Simulation summary

Q: What does MACE-MPA-0 (machine-learned potential) give for BaScGa2O6 in R-3 (remark: without LO-TO splitting)?
A: The highest zone-center phonon is 513 cm⁻¹.

Task: estimate the PET-OMat-S (machine-learned potential) result for cubic intermetallic YPd₂ in Fd3̄m, cubic (remark: without LO-TO splitting).
Answer: highest zone-center phonon 252 cm⁻¹

Task: estimate the r2SCAN+D3(BJ) result for rhombohedral CH₆BF₄N₃ in R3m, rhombohedral (at 2 gigapascals) (remark: without LO-TO splitting).
Answer: highest zone-center phonon 3646 cm⁻¹

Q: What does EAM (force field) give for monoclinic intermetallic Co₃Cu₂Al in C2/m, monoclinic (remark: doubtful: it relaxed to a cell whose proportions differ from the given one's by over 8%; without LO-TO splitting)?
A: The highest zone-center phonon is 322 cm⁻¹.

Q: What does DFT-PBEsol give for tetragonal intermetallic Ta₅Mn₄Co in P4/mmm, tetragonal (remark: without LO-TO splitting)?
A: The highest zone-center phonon is 289 cm⁻¹.

Task: estimate the SevenNet-0 (machine-learned potential) result for orthorhombic intermetallic HfIrNi in Cmcm, orthorhombic (remark: without LO-TO splitting).
Answer: highest zone-center phonon 228 cm⁻¹

Q: What does rev-vdW-DF2 give for tetragonal magnesium metagermanate (MgGeO₃) in P4mm, tetragonal (remark: without LO-TO splitting)?
A: The highest zone-center phonon is 741 cm⁻¹.
Experimentally, MgGeO3 (R-3) has a highest zone-centre phonon of 719 cm⁻¹ (powder, 293 K, Raman spectroscopy).

Q: What does DFT (LDA) give for a sheet of SnS2 (remark: without LO-TO splitting)?
A: The highest zone-center phonon is 361 cm⁻¹.

Task: estimate the MACE-MPA-0 (machine-learned potential) result for trigonal CaBa₃Ge₂O₉ in P3̄m1, trigonal (remark: without LO-TO splitting).
Answer: highest zone-center phonon 668 cm⁻¹

Task: estimate the MACE-MPA-0+D3(BJ) (machine-learned potential) result for hexagonal magnesium niobium sulfide (Mg₄Nb₂S₉) in P6₃/m, hexagonal (remark: without LO-TO splitting).
Answer: highest zone-center phonon 431 cm⁻¹

Q: What does DFT (r2SCAN) give for CdMg4S2Se3 in I-4m2 (remark: without LO-TO splitting)?
A: The highest zone-center phonon is 380 cm⁻¹.

Q: What does hybrid DFT (HSE06) give for Ni3CuInBi in P-6m2 (remark: without LO-TO splitting)?
A: The highest zone-center phonon is 216 cm⁻¹.

Q: What does PET-OMat-S (machine-learned potential) give for cubic rhodium germanide (RhGe₂) in Fm3̄m, cubic (remark: without LO-TO splitting)?
A: The highest zone-center phonon is 173 cm⁻¹.

Q: What does HSE06+D3(BJ) give for triclinic C₃H₆Cl₆Si₃ in P1̄, triclinic (at 1 gigapascals) (remark: doubtful: the cell isn't fully relaxed; without LO-TO splitting)?
A: The highest zone-center phonon is 3149 cm⁻¹.

Q: What does rVV10 give for triclinic C₂₀H₁₄N₂O₈ in P1̄, triclinic (at 4 gigapascals) (remark: without LO-TO splitting)?
A: The highest zone-center phonon is 3175 cm⁻¹.

Q: What does hybrid DFT (HSE06) give for SrReTeO6 in P312 (remark: without LO-TO splitting)?
A: The highest zone-center phonon is 722 cm⁻¹.

Task: estimate the vdW-DF result for trigonal TeAsI in P3m1, trigonal (remark: without LO-TO splitting).
Answer: highest zone-center phonon 196 cm⁻¹

Q: What does DFT-PBEsol give for β-trilithium phosphate ([100] axis strained by -3%, remaining dimensions unchanged) (remark: without LO-TO splitting)?
A: The highest zone-center phonon is 1031 cm⁻¹.
Measurements on unstrained Li3PO4 (Pmn21) find a highest zone-centre phonon of 1093 cm⁻¹ (powder, infrared absorption).

Task: estimate the MACE-MPA-0 (machine-learned potential) result for hexagonal intermetallic FeCoPt in P6₃/mmc, hexagonal (remark: without LO-TO splitting).
Answer: highest zone-center phonon 236 cm⁻¹

Task: estimate the SevenNet-l3i5 (machine-learned potential) result for tetragonal intermetallic NbCr₆Mo in P4/mmm, tetragonal (remark: without LO-TO splitting).
Answer: highest zone-center phonon 331 cm⁻¹

Q: What does SevenNet-0 (machine-learned potential) give for cubic potassium sodium uranium iodide (K₂NaUI₆) in Fm3̄m, cubic (remark: without LO-TO splitting)?
A: The highest zone-center phonon is 137 cm⁻¹.

Task: estimate the PET-OMAD-S (machine-learned potential) result for tetragonal platinum indium germanide (Pt₄In₃Ge) in I4/mmm, tetragonal (remark: doubtful: it relaxed to a cell whose proportions differ from the given one's by over 8%; without LO-TO splitting).
Answer: highest zone-center phonon 188 cm⁻¹

Task: estimate the DFT (r2SCAN) result for orthorhombic intermetallic MnFeCd in Pnma, orthorhombic (remark: without LO-TO splitting).
Answer: highest zone-center phonon 230 cm⁻¹

Q: What does DFT (LDA) give for rhombohedral tin lead arsenide (SnPbAs₂) in R3m, rhombohedral (remark: without LO-TO splitting)?
A: The highest zone-center phonon is 154 cm⁻¹.